Computed values

[r2SCAN meta-GGA] CuGaI₄ (I4̄): high-frequency dielectric constant ε_∞ (r2SCAN) = 4.87
[r2SCAN meta-GGA] Cs2ZnGeS4 (C2): high-frequency dielectric constant ε_∞ (r2SCAN) = 3.69
[r2SCAN meta-GGA] Na₅PS₄Cl₂ (Amm2): high-frequency dielectric constant ε_∞ (r2SCAN) = 3.04
[r2SCAN meta-GGA] Li₄Bi₂O₅ (Cmcm): high-frequency dielectric constant ε_∞ (r2SCAN) = 4.60
[r2SCAN meta-GGA] SrSiO₂(OH)₂ (Fdd2): high-frequency dielectric constant ε_∞ (r2SCAN) = 2.70
[r2SCAN meta-GGA] trigonal yttrium oxide fluoride: high-frequency dielectric constant ε_∞ (r2SCAN) = 3.24
[r2SCAN meta-GGA] Rb₃Cu₃P₂ (R3̄m): high-frequency dielectric constant ε_∞ (r2SCAN) = 6.28
[r2SCAN meta-GGA] HgAl₂O₄ (Fd3̄m): high-frequency dielectric constant ε_∞ (r2SCAN) = 4.09
[r2SCAN meta-GGA] SrICl (Pnma): high-frequency dielectric constant ε_∞ (r2SCAN) = 3.68
[r2SCAN meta-GGA] cubic barium dichloride (Fm3̄m): high-frequency dielectric constant ε_∞ (r2SCAN) = 2.80
[r2SCAN meta-GGA] 1T-stannic selenide (P3̄m1): high-frequency dielectric constant ε_∞ (r2SCAN) = 10.13 [observed: electronic permittivity = 10.7 (in the basal plane)]
[r2SCAN meta-GGA] nordenskiöldine (CaSn(BO₃)₂): high-frequency dielectric constant ε_∞ (r2SCAN) = 3.09